First-principles data

CaNb2Ir2 (space group I4/mmm) by r²SCAN → formation energy -0.55 eV per atom
SrHgCd2 (space group Cmcm) by r²SCAN → formation energy -0.39 eV per atom
Ruddlesden–Popper NaNdTiO4 (space group P4/nmm) by HSE → formation energy -3.06 eV per atom
Ca4CoO6 (space group R-3c) by r²SCAN+rVV10 → formation energy -2.74 eV per atom
HfRh2Sn2 (space group I4/mmm) by r²SCAN → formation energy -0.52 eV per atom
cubic perovskite PbTiO3 by r²SCAN → formation energy -2.51 eV per atom [expt.: PbTiO3 (distorted CaTiO3 type, P4mm): formation enthalpy = -286.5 kcal/mol, or -2.485 eV/atom (298 K)]
ZrSbH (space group P-6m2) by r²SCAN → formation energy -0.75 eV per atom
rock salt ZrN, spin polarization neglected by r²SCAN → formation energy -1.94 eV per atom [expt.: ZrN (Fm-3m): formation enthalpy = -365.3 kJ/mol, or -1.8928 eV/atom (298.15 K)]
Ca2MgO3 (space group P-3m1) by r²SCAN → formation energy -3.07 eV per atom
Cu16Fe8Si7PSe32 (space group C2) by r²SCAN → formation energy -0.34 eV per atom
Sr7Mn4FeSb4O24 (space group P1) by HSE → formation energy -2.17 eV per atom
W16O (space group P-4m2), spin polarization neglected by r²SCAN → formation energy 0.04 eV per atom
Ca4Mg3 (space group R-3) by r²SCAN → formation energy -0.05 eV per atom
VCr2AlB4 (space group Pmmm) by GGA-PBEsol → formation energy -0.64 eV per atom
KNbO3 (space group Amm2) by r²SCAN+rVV10 → formation energy -2.83 eV per atom [expt.: formation enthalpy = -1336 kJ/mol, or -2.769 eV/atom (orthorhombic perovskite, powder, 298 K, oxide melt solution calorimetry with thermochemical cycle)]
Zn2SnS4 (space group I-42m) by r²SCAN → formation energy -0.73 eV per atom
TiTa3 (space group Cmmm) by r²SCAN → formation energy 0.04 eV per atom
ordered Hg0.125Zn0.875TiN2 (space group P1) by r²SCANh → formation energy -1.02 eV per atom
K2GeSe4 (space group P21/c) by r²SCAN+rVV10 → formation energy -0.88 eV per atom
Sc2Ni3 (space group Cmce) by r²SCAN → formation energy -0.43 eV per atom
ordered Mg0.125Zn0.875O (space group Cm) by r²SCAN → formation energy -1.79 eV per atom
Y2Ta3Si4 (space group Pnma) by r²SCAN → formation energy -0.80 eV per atom
In3S4 (space group I-43m) by r²SCAN → formation energy -0.67 eV per atom
HgGa2Te2 (space group R-3m) by rev-vdW-DF2 → formation energy -0.23 eV per atom
Ag16In15AsSe16S16 (space group C2) by HSEsol → formation energy -0.50 eV per atom
Cu2ZnSiTeSe3 (space group P1) by r²SCAN+rVV10 → formation energy -0.40 eV per atom
RbTa(PO4)2 (space group C2/m) by r²SCAN+rVV10 → formation energy -2.70 eV per atom
Hf36AlSn18P17 (space group P-3m1) by r²SCAN → formation energy -0.84 eV per atom
LiGaSe2 (space group Pna21) by r²SCAN+rVV10 → formation energy -1.04 eV per atom
CaHf15O31 (space group P1) by r²SCAN+rVV10 → formation energy -3.80 eV per atom
In3Sn (space group C2/m) by r²SCAN → formation energy 0.06 eV per atom
RaCa6O(PO4)4 (space group R-3m) by r²SCAN → formation energy -3.17 eV per atom